When MgCu2SiS4 in Pmn21 (+1% biaxial strain in the (001) plane) is calculated with DFT (PBEsol), the volume is 19 Å³/atom. In experiments on unstrained MgCu2SiS4 (Pmn21), the volume is 18.83 Å³/atom (293 K, diffraction).

We ran DFT (PBEsol) on hexagonal Bi2 Mn6 Ni1 in P-62m, hexagonal (remark: not the ground state) and found that its volume is 16 Å³/atom.

When L12 FePd3 in Pm-3m (at 5 GPa) is calculated with HSEsol, the volume is 14 Å³/atom.

We ran r2SCAN meta-GGA on IrPtAg2Al4 in P4mm (-1.5% uniaxial strain along [100]) and found that its volume is 15 Å³/atom.